When Zn3CdTe4 (P63mc) is calculated with MACE-MPA-0 (machine-learned potential), the volume is 32 Å3/atom.

When MnCaSe2 (I41/amd, #141) is calculated with DFT (LDA), the electron effective mass is 0.50 m_e.

We ran SevenNet-l3i5 (machine-learned potential) on HfVCN (R3m, #160) (-1.5% (0001) biaxial strain) and found that its volume is 10 Å3/atom.

We ran DFT-PBEsol on HfMoN2O2 (C2/m) and found that its volume is 14 Å3/atom.

We ran r2SCAN+D3(BJ) on NaHgP (P63mc) and found that its elastic modulus C44 is 5.08 GPa and its ν_VRH is 0.310.

When RbCs3ClI3 (R-3m, #166) is calculated with DFT-PBE, the electron effective mass is 0.36 m_e.

We ran PET-OMat-S (machine-learned potential) on W8Ti2ZrHf (P3m1, #156) and found that its volume is 18 Å3/atom.

We ran PBEsol+D3 on Ga3AlP4 (P3m1) and found that its calculated energy gap is 1.4 eV.

When pyrochlore Mn2Y2O7 is calculated with DFT-PBEsol, the net spin moment is 0.5 μB per atom. Experiment gives it a saturation moment per atom of 0.4818 μB (powder, 5 K, magnetization versus field).

We ran GW (G0W0 from LDA) on zinc-blende cadmium sulfide and found that its calculated energy gap is 2.1 eV. When it is measured, the band gap is 2.42 eV (sphalerite, 298 K).

We ran SevenNet-l3i5 (machine-learned potential) on HfCaO2S (P4/mmm, #123) (3 GPa) (remark: without LO-TO splitting) and found that its highest optical phonon frequency at Γ is 516 cm-1.

We ran DFT-PBEsol on a sheet of zirconium nitride bromide (ZrNBr) (strained -1% along both in-plane axes) and found that its electron affinity χ is 4.4 eV.

We ran DFT-PBEsol on AgS (F-43m) and found that its volume is 22 Å3/atom.

We ran DFT-PBEsol on Hf2FeKO6 (Amm2, #38) (remark: not the ground state) and found that its maximum site-projected spin moment is 3.509 μB.

We ran DFT-PBEsol on Rb2GeSe3 (C2/m, #12) (+3% (001) biaxial strain) (remark: doubtful) and found that its harmonic mean of the directional hole effective masses is 1.817 m_e.

When Bi4Te2Se (R-3m, #166) is calculated with DFT-PBEsol, the unit cell dimension a is 4.380 Å, the unit-cell parameter c is 40.83 Å, the crystal density is 8.595 g/cm^3 and the mean nearest-neighbour distance is 3.059 Å.

We ran DFT-PBEsol on Co2LaBaO6 (P4/mmm, #123) (AFM stacking of FM (001) layers) and found that its calculated energy gap is 0.0 eV.

We ran PET-MAD-S 1.6 (machine-learned potential) on YHf2 (R-3m, #166) (remark: without LO-TO splitting) and found that its highest optical phonon frequency at Γ is 135 cm-1.

We ran PET-OMAD-S (machine-learned potential) on TiWO4 (Cmmm, #65) (-2% [100] uniaxial strain) and found that its volume is 11 Å3/atom.

We ran PET-OMat-S (machine-learned potential) on SnCaS2 (Cmmm, #65) and found that its Debye temperature (elastic) is 323.8 K.

When Ru3Mo (Imm2, #44) is calculated with DFT-PBEsol, the longest center-to-vertex distance in the Ru coordination polyhedron is 2.728 Å.

When Al3Ga2InN6 (Cm, #8) (+3% [100] uniaxial strain) is calculated with DFT-PBEsol, the electron effective mass is 0.23 m_e.

We ran DFT-PBE on Nb2TaC3 (P-3m1, #164) (with the lattice vectors of TaNb2N3) and found that its electronic density of states near the Fermi level (within about 0.2 eV) is 0.327 states/eV per atom.

When 1T-platinum diselenide (P-3m1, #164) (-1.2% (0001) biaxial strain) is calculated with PBE+D3(BJ) (remark: without LO-TO splitting), the highest optical phonon frequency at Γ is 219 cm-1.